Computed values

With PET-OMat-S (machine-learned potential), we obtain for wurtzite Si$_{0.5}$Ge$_{0.5}$ (space group No. 186) (-2.4% biaxial strain in the (0001) plane) a volume per atom of 21.1 Å3/atom. Calculations on Ni3Cu3Al2 (space group R-3m) with r²SCAN (remark: doubtful: it includes the strain energy of another functional's geometry) yield an E$_{f}$ of -0.27 eV per atom. With GGA-PBE, we obtain for GaN (gallium nitride) (on the lattice of AlN) (remark: without LO-TO splitting) a highest phonon wavenumber at q = 0 (without LO–TO splitting) of 749 cm⁻¹. In experiments on unstrained GaN (P63mc), the highest zone-centre phonon is 692 cm⁻¹ (300 K, inelastic x-ray scattering). Calculations on Al6P5As (space group P3m1) (at 1 GPa) with GGA-PBEsol yield a theoretical minimum direct band gap of 2.106 eV. Calculations on ordered GeS$_{0.5}$Se$_{0.5}$ (space group No. 38) with TASK yield a theoretical minimum direct band gap of 1.408 eV. As measured, GeS0.5Se0.5 (alloy, Pnma) has a smallest direct gap of 1.38 eV (polarised absorption and photoreflectance). With MACE-MPA-0 (machine-learned potential), we obtain for ZrVCu$_{6}$ (space group No. 25) a bulk modulus K of 132 GPa. Calculations on ZrHf$_{2}$IrSi$_{4}$ (space group No. 6) with GGA-PBEsol yield a theoretical E$_{gap}$ of 0.00 eV. Calculations on SrMg$_{2}$P$_{2}$ (space group No. 164) with GGA-PBE yield a ρ of 2.812 g/cm^3, a mean NN distance of 2.715 angstrom, a unit cell dimension a of 4.312 angstrom, a c lattice constant of 7.268 angstrom and an average nearest-neighbor distance at the 4-coordinate P site of 2.617 angstrom.